DFT results

| crystal | space group | case | functional | calculated VBM–CBM gap [eV] | expt. |
|---|---|---|---|---|---|
| Sr2SnTiO6 | Amm2, No. 38 | - | PBEsol | 2.3 | - |
| Hf2TiSnO8 | Immm, No. 71 | - | B3LYP | 3.8 | - |
| K2Be2AsSb | P-6m2, No. 187 | - | RPBE | 0.6 | - |
| ordered In0.25Ga0.75N | P3m1, No. 156 | +0.5% biaxial strain parallel to (0001) | PBEsol | 0.7 | In0.25Ga0.75N (alloy, P63mc): band gap 2.55 eV (film, 105 nm, 295 K, optical transmission) |
| GeCrTe3 | - | two-dimensional structure | revPBE | 0.4 | - |
| LiNiP | Pnma, No. 62 | - | PBE | 0.0 | - |
| HgCd3S3Se | P3m1 | on the lattice of HgZn3S3Se | PBE | 0.6 | - |
| Y3Si6N11 | P4bm, No. 100 | pressurized to 1.5 GPa | PBE | 3.1 | - |